Calculated properties

| Formula | Symmetry | System | Theory | Bulk modulus K [GPa] | measured |
|---|---|---|---|---|---|
| Br1 F1 N2 Ti2 | No. 25 | - | SevenNet-0+D3(BJ) (machine-learned potential) | 56 | - |
| Al1 Ga1 In2 Sb4 | No. 25 | - | GGA-PBEsol | 45 | - |
| Al1 As1 Ga1 Sb1 | No. 160 | - | GGA-PBE | 54 | - |
| Y6PbSn | P4/mmm | - | GGA-PBE | 50 | - |
| Pb5 S4 Se2 Zn1 | No. 12 | - | SevenNet-l3i5 (machine-learned potential) | 21 | - |
| Sb7 Sn1 | No. 148 | - | PET-MAD-S 1.6 (machine-learned potential) | 37 | - |
| Ge1 Hf1 Ni1 | No. 216 | - | GGA-PBE | 143 | - |
| purple plague (AuAl2) | No. 225 | on the lattice of AuGa2 | r²SCAN+D3(BJ) | 100 | - |
| Al5 Nb1 | No. 182 | - | PET-OMAD-S (machine-learned potential) | 103 | - |
| CdHgSSe | Pmm2 | - | Stillinger-Weber (force field) | 58 | - |
| Mg3 S5 Se1 Zn3 | No. 156 | - | PET-OMAD-S (machine-learned potential) | 83 | - |
| Cu1 Ga1 S2 | No. 38 | - | SevenNet-0+D3(BJ) (machine-learned potential) | 67 | Cu1 Ga1 S2 (chalcopyrite, I-42d): bulk modulus 94 GPa |
| Bi2 O2 Te1 | No. 139 | on the lattice of Bi2O2Se | PBE+D3(BJ) | 112 | - |
| Mo6BC3 | Amm2 | - | PET-OMAD-S (machine-learned potential) | 317 | - |
| rock-salt LaP | Fm-3m | - | GGA-PBEsol | 78 | bulk modulus 67 GPa |
| B2 RbF | - | - | PBE+D3(BJ) | 32 | RbF (NaCl type, Fm-3m): bulk modulus 27.3 GPa |
| YB6 | Pm-3m | - | r²SCAN+rVV10 | 181 | bulk modulus 165.9 GPa (cubic CaB6-type, 300 K, synchrotron X-ray diffraction in diamond anvil cell) |
| AlB12C2 | R-3m | - | PET-OMAD-S (machine-learned potential) | 193 | - |
| Al2AsSb | P4/mmm | on the lattice of Al2PSb | r²SCAN | 93 | - |
| Be2 Cd3 S5 | No. 160 | - | PET-OMat-S (machine-learned potential) | 60 | - |
| Cd3 S1 Se5 Zn3 | No. 156 | - | GGA-PBE | 51 | - |
| K3 P1 S2 Se2 | No. 42 | - | PET-OMAD-S (machine-learned potential) | 18 | - |
| simple cubic Bi | - | - | optB88-vdW | 43 | Bi (R-3m): bulk modulus 30 GPa |
| C1 Hf4 N3 | No. 221 | at 7.5 GPa | RPBE | 284 | - |